DFT results

Q: What does GGA-PBE give for Ti-site Nb (NbTi) in cubic Fe1 Sb1 Ti1 in F-43m (1 in every 8 substituted)?
A: The length of lattice vector a is 5.965 Å, the mean dopant–neighbour distance over the 4 closest atoms is 2.566 Å and the volumetric strain based on volume per atom is -0.242 %.

Experimentally, TaS2 (P-3m1) has a work function of 5.2 eV.
Q: What does PBE+D3(BJ) give for a sheet of 1T-TaS2 in P-3m1 (3 layers)?
A: The workfunction is 5.09 eV.

Task: estimate the SevenNet-0 (machine-learned potential) result for orthorhombic Nb3 O8 V1 in Immm.
Answer: incompressibility 168 GPa

Task: estimate the PET-OMAD-S (machine-learned potential) result for orthorhombic ordered Sn₀.₂₅Si₀.₂₅Ge₀.₅ in Pmm2.
Answer: volume per atom 24.8 Å3/atom